Computed values

As measured, Ca2N (R-3m) has a volume of 24.02 Å³/atom (298 K, diffraction). At the DFT-LDA level, dicalcium nitride (space group R3̄m) shows a volume per atom of 22.2 Å3/atom.
At the GGA-PBEsol level, magnesite (magnesium carbonate) shows a me* of 1.18 m₀.
At the GGA-PBEsol level, cesium silver antimony chloride double perovskite (at a pressure of 4 GPa) shows a me* of 0.35 m₀.
According to GGA-PBE, the aluminum gallium fluoride AlGaF₆ (space group R3̄) has a highest Γ-point phonon frequency of the simulation cell of 654.1 cm^-1.
According to GGA-PBEsol, B₂AlN₃ (space group Imm2) has a minimum optical phonon frequency ω_min at the Γ point (imaginary modes negative) of 349.4 cm^-1, a mean phonon thermal conductivity κph at a temperature of 300 K of 153.7 W/mK and an isotopically pure lattice thermal conductivity κ_pure at room temperature, averaged over x, y and z of 163.1 W/mK.
At the DFT-LDA level, chalcopyrite lithium gallium telluride (at a pressure of 2 GPa) shows a me* of 0.42 m₀.
As measured, ZrB2 (P6/mmm) has a C33 of 436 GPa (hexagonal), a C44 of 247.5 GPa (single crystal, 300 K), a Poisson's ratio of 0.144 (AlB2 type) and a Debye temperature of 585 K. According to DFT-LDA, AlB2-type zirconium diboride has a C33 of 470.9 GPa, a C44 of 275.7 GPa, a Poisson's ratio (Voigt–Reuss–Hill average) of 0.136, a longitudinal sound velocity vl (polycrystalline) of 9.710 km s⁻¹, a transverse elastic wave velocity in the polycrystal of 6.301 km s⁻¹ and a θD^el of 958.3 K.
According to GGA-PBEsol, chalcopyrite AGSe (remark: doubtful: the gap is so narrow that the bands may be inverted) has a hole effective mass mh* harmonically averaged over directions of 0.085 m₀.
According to GGA-PBEsol, B2 ruthenium aluminide (remark: doubtful) has an average vF of 5.591 10⁵ m/s.
In the lab, unstrained CoSi2 (Fm-3m) shows a plasma energy of 5.8 eV (optical). According to RPBE, fluorite-type CoSi2 (space group Fm-3m) (-2% uniaxial strain along [001]) has an average DOS within approximately ±0.2 eV of the Fermi level of 0.356 states/eV per atom, an average vF of 7.233 10⁵ m/s, a free-carrier plasma energy averaged over all directions of 6.293 eV, an in-plane Drude plasma frequency of 6.357 eV, an intraband plasma energy for polarisation parallel to the c axis of 6.161 eV and a (ρλ)_avg over directions of 9.390 10⁻¹⁶ Ω m².
At the r²SCAN level, intermetallic TaNbRu₂ (space group P4/mmm) (remark: without LO-TO splitting) shows a maximum zone-center phonon frequency (no LO-TO splitting) of 210 cm^-1.
According to PET-OMAD-S (machine-learned potential), titanium monosulfide (space group P6̄m2) has a C44 of 142.6 GPa, a Poisson's ratio (Voigt–Reuss–Hill average) of 0.193, a longitudinal sound velocity vl (polycrystalline) of 7.889 km s⁻¹, a transverse elastic wave velocity in the polycrystal of 4.864 km s⁻¹ and a θD^el of 658.2 K.
According to GGA-PBEsol, intermetallic WRuCuAl₅ (space group P4/mmm) has a C44 of 110.0 GPa, a Poisson's ratio (Voigt–Reuss–Hill average) of 0.245, a longitudinal sound velocity vl (polycrystalline) of 6.450 km s⁻¹, a transverse elastic wave velocity in the polycrystal of 3.749 km s⁻¹ and a θD^el of 513.6 K.
At the GGA-PBEsol level, Ga2AlNAs2 (space group I-4m2) (+2% biaxial strain in the (001) plane, other dimensions held) shows a ΔE vs. the undeformed cell of 8.991 meV atom⁻¹ and an average in-plane stress (σxx + σyy)/2 (tensile > 0) of 3.785 GPa.
Measurements on unstrained BaS (phase not stated) find a smallest direct gap of 3.94 eV (2 K, at X). At the GW (G0W0@PBE) level, barium sulfide (space group Fm3̄m) (constrained to the PbS lattice) shows a computed min. direct gap of 2.697 eV.
In experiments on ZrN (Fm-3m) at ambient pressure, the volume is 11.99 Å³/atom (diffraction). At the MS2 level, B1 zirconium nitride (at a pressure of 2.5 GPa) shows a volume per atom of 11.8 Å3/atom.
At the r²SCAN level, zirconium monosulfide (space group P4/nmm) shows an average DOS within approximately ±0.2 eV of the Fermi level of 0.632 states/eV per atom and an average vF of 5.006 10⁵ m/s.
According to GGA-PBEsol, the rubidium potassium hydride RbK₃H₄ (space group Pm3̄m) has a hole effective mass mh* harmonically averaged over directions of 0.952 m₀, a G_VRH of 10.50 GPa, an E_VRH of 25.25 GPa, a highest Γ-point phonon frequency of the simulation cell of 657.0 cm^-1, a ΔH_mix relative to KH (Fm3̄m) and RbH (Fm3̄m) of 6.545 meV atom⁻¹ and a Poisson's ratio (Voigt–Reuss–Hill average) of 0.203.
At the GGA-PBEsol level, the yttrium gallium nitride YGaN₂ (space group P3m1) (biaxial ε∥ = -2%, (0001) plane) shows a me* of 0.16 m₀.
According to r²SCAN, the titanium molybdenum nitride TiMoN (space group I4₁md) (constrained to the TiMoC lattice) has a computed bandgap energy of 0.00 eV.
Experiment gives LaSn3 (Pm-3m) a Debye temperature of 205 K (calorimetric, experimental value quoted from Bucher et al.). According to GGA-PBEsol, L12 lanthanum tristannide (space group Pm3̄m) has a longitudinal sound velocity vl (polycrystalline) of 3.720 km s⁻¹, a transverse elastic wave velocity in the polycrystal of 2.056 km s⁻¹ and a θD^el of 228.8 K.
As measured, AlN (cph, P63mc) at ambient pressure has a = 3.11, c = 4.965 Å. As measured, AlN (hexagonal, P63mc) at ambient pressure has a density of 3.26 g/cm³ (theoretical). At the GGA-PBEsol level, wurtzite aluminum nitride (at a pressure of 10 GPa) shows a unit-cell parameter a of 3.071 Å, a unit cell dimension c of 4.897 Å, a calculated density of 3.405 g/cc, a mean NN distance of 1.863 Å, a shortest center-to-vertex distance in the Al coordination polyhedron of 1.863 Å and a longest Al bond length in the first coordination shell of 1.876 Å.
At the PET-OMAD-S (machine-learned potential) level, the strontium lithium phosphide SrLiP (space group P6₃/mmc) shows a G_VRH of 35.24 GPa, an E_VRH of 83.71 GPa, a C11 of 101.1 GPa, a C12 of 19.13 GPa, a C13 of 26.49 GPa and a C33 of 62.63 GPa.
At the PET-OMAD-S (machine-learned potential) level, the scandium nickel palladium antimonide Sc₄NiPd₃Sb₄ (space group P4̄3m) shows a transverse elastic wave velocity in the polycrystal of 2.612 km s⁻¹ and a θD^el of 318.9 K.